{"compound": "o-CsCu5S3", "method": "HSE", "calculated E_g [eV]": 1.2, "observed": "band gap = 1.41 eV (UV-vis diffuse reflectance)"}
{"compound": "ErNiO3", "space_group": "Pnma", "method": "r²SCAN+DMFT at 600 K", "remark": "4f levels left out", "proportion of states on the magnetic ions at that gap's poorer edge [%]": 11}
{"compound": "cesium magnesium iodide (CsMgI3)", "space_group": "P63/mmc", "system": "(11-20) slab", "method": "r²SCAN+rVV10", "surface energy [J/m2]": 0.2}
{"compound": "Mg3 Te4 Zn1", "space_group": "P-43m", "method": "r²SCAN+rVV10", "volume per atom [Å³/atom]": 32}
{"compound": "Hf3 Mn1 N1", "space_group": "Cmcm", "method": "r²SCAN", "volume per atom [Å³/atom]": 16}
{"compound": "In2 N2 Nb1 Ti3(10-11)", "space_group": "P3m1", "method": "GGA-PBEsol", "surface energy [J/m2]": 1.8}
{"compound": "Rh1 Te1 Y1", "space_group": "F-43m", "method": "derived from the RPA on a second structure type (on r²SCAN's orbitals)", "absolute RPA energy difference relative to the ZrBeSi-type structure [meV atom⁻¹]": 134}
{"compound": "Cd3 Mg1 Te4", "space_group": "Amm2", "method": "r²SCAN+rVV10", "compression modulus [GPa]": 42}